| compound | symmetry | system | experiment | functional | remark | result |
|---|---|---|---|---|---|---|
| Sn6GeSi9 | R3m | - | - | GFN1-xTB (tight binding) | - | Voigt–Reuss–Hill shear modulus 11.42 GPa; VRH-averaged elastic modulus E 32.19 GPa; elastic tensor component C11 64.70 GPa; elastic tensor component C12 50.47 GPa; elastic tensor component C13 55.05 GPa; elastic tensor component C33 103.3 GPa |
| CuAl2SiO6 | P-6m2 | under 3 GPa pressure | - | PBE | - | calculated band gap 0.00 eV |
| In2GaAlN4 | Aem2 | - | - | B3LYP | doubtful: it includes the strain energy of another functional's geometry | energy relative to the I-4 ordering 8.344 meV atom⁻¹ |
| Nb4InC3 | P63/mmc | uniaxially strained by -1.6% along [0001] | - | PBEsol | - | unit-cell parameter a 3.151 Å; unit-cell edge length c 24.35 Å; volumetric mass density 8.286 g/cm^3; mean nearest-neighbor separation 2.282 Å; shortest C–X distance (X in the first shell) 2.148 Å; maximum first-shell bond length around carbon 2.242 Å |
| Si2GeSn | P3m1 | uniaxially strained by -1.5% along [1-100] | - | PBEsol | - | wavenumber of the lowest-lying optical phonon at the Brillouin zone centre (negative if imaginary) 57.01 cm^-1 |
| TaW2CuAl7 | Cm | - | - | r²SCAN+rVV10 | doubtful: the average over energy may be far from the value at the Fermi level itself, and can even change the other way | density of states N(E) averaged over approximately E_F ± 0.4 eV 0.353 states/eV per atom |
| GeSi8C3 | Cm | -1% uniaxial strain along [001] | - | PBE | - | density of states N(E) averaged over approximately E_F ± 0.4 eV 0.109 states/eV per atom |
| Fe3Co2O5 | R-3m | -1.5% uniaxial strain along [0001], other dimensions held | - | PBEsol | - | mean nearest-neighbor separation 2.095 Å; shortest Co–X distance (X in the first shell) 2.085 Å; maximum first-shell bond length around cobalt 2.103 Å |
| TiRuTe | F-43m | same cell size and shape as TiFeTe | - | PBE | - | electron band mass 0.57 m_e |
| BaSrHf2O6 | P4/mmm | (001) in-plane biaxial strain of -1% | - | PET-OMAD-S (machine-learned potential) | - | volume 13.8 Å3/atom |
| Mo4Se5S3 | Cm | +1% uniaxial deformation along [010], cell otherwise fixed | - | LAK | - | directionally averaged hole effective mass (harmonic mean) 0.824 m_e |
| BN | F-43m | - | formation enthalpy -266.8 kJ/mol (cubic (c-BN), 298 K, fluorine combustion calorimetry) | vdW-DF-cx | - | formation energy -1.63 eV atom⁻¹ |
| WMo7N8 | P3m1 | - | - | r2SCAN | - | unit-cell parameter a 5.738 Å; unit-cell edge length c 5.642 Å; volumetric mass density 9.987 g/cm^3; mean nearest-neighbor separation 2.140 Å; shortest N–X distance (X in the first shell) 2.113 Å; maximum first-shell bond length around nitrogen 2.219 Å |
| GaAlO3 | R3c | (0001) in-plane biaxial strain of +1.5% | GaAlO3 (alloy, R-3c): band gap 6.45 eV (film, XPS energy-loss onset) | PBE0@PBE | - | calculated band gap 6.12 eV |
| zincblende HgTe | - | uniaxially strained by +0.8% along [110] | - | MACE-MPA-0 (machine-learned potential) | - | wavenumber of the lowest-lying optical phonon at the Brillouin zone centre (negative if imaginary) 94.88 cm^-1 |
| ScCuS2 | P3m1 | - | band gap 2.05 eV (powder, diffuse reflection spectroscopy) | PBE | - | calculated band gap 0.88 eV |